Within DFT (PBEsol), Sr2Ir3Ag in R-3m is found to have a volume of 19.3 Å³/atom.
In experiments on TiC (Fm-3m), the volume is 10.13 Å³/atom (diffraction). rock salt titanium carbide was studied in WC, where its volume equals 9.9 Å³/atom.
Hf2V2CN3 in Pmm2 was studied in LAK, where its magnetic moment equals 0.46 μB/atom.
Experimentally, ZnS (F-43m) has a thermal conductivity of 27 W/(m K) (300 K). zinc-blende ZnS in F-43m was studied in PET-MAD-S 1.6 (machine-learned potential), where its mean lattice thermal conductivity at 300 K equals 43.66 W/(m K) and its mean lattice thermal conductivity at 300 K with a single isotope of each element equals 50.29 W/(m K).
full-Heusler HfCo2Ga (-3% [111] uniaxial strain) was studied in DFT (r2SCAN), where its lowest optical phonon at the zone centre (negative if imaginary) equals 189.1 cm⁻¹.
BaSr3Mg2As3P in Cm was studied in DFT (r2SCAN), where its volume equals 29.4 Å³/atom.
ScInN2 in Pmma was studied in DFT-LDA (remark: doubtful), where its hole mass (harmonic mean over directions) equals 0.721 m_e.
stibnite antimony trisulfide was studied in PET-MAD-S 1.6+D3(BJ) (machine-learned potential), where its lowest optical phonon at the zone centre (negative if imaginary) equals 26.69 cm⁻¹.
Within r2SCAN+SOC, Sc3C2 in R-3c is found to have a theoretical band gap of 0.00 eV.
CuAl in Pm-3m (+2.4% biaxial strain in the (001) plane, other dimensions held) was studied in DFT-LDA, where its lowest optical phonon at the zone centre (negative if imaginary) equals 239.3 cm⁻¹.
Cs2Mg2CuAgSe4 in C2/m was studied in PET-OMat-S (machine-learned potential), where its volume equals 30.6 Å³/atom.
Within r2SCAN+D3(BJ), InSb3STe2Se3 in Cm is found to have a hole mass (harmonic mean over directions) of 0.474 m_e, a highest zone-centre vibration of the computed cell of 216.4 cm⁻¹ and an energy of mixing from InSb3STe5 and InSb3SSe5 in the Cm structure of -0.839 meV/atom.
Li5CuO4 in C2/m (biaxially strained by -0.5% in the (100) plane) was studied in DFT (PBEsol), where its theoretical smallest direct gap equals 1.249 eV.
Measurements on MnAlF5 (phase not stated) find an ordered moment of 4.05 μB (for Mn, 1.2 K). MnAlF5 in Immm was studied in DFT (PBEsol), where its largest spin moment on one atom equals 4.268 μB.
Within DFT-LDA, MgLi2SiTe4 in I-42m is found to have a volume of 28.6 Å³/atom.
Within DFT (PBEsol), perovskite potassium tantalate (shear strain of +3.6% between the [001] and [110] directions) is found to have an energy relative to the unstrained cell of 5.105 meV/atom and a shear stress of 3.591 GPa.